First-principles data

Na15Pb4 [I-43d] by DFT (r2SCAN) → atomic volume 30 Å^3/atom [experiment: volume = 30.89 Å³/atom (diffraction)]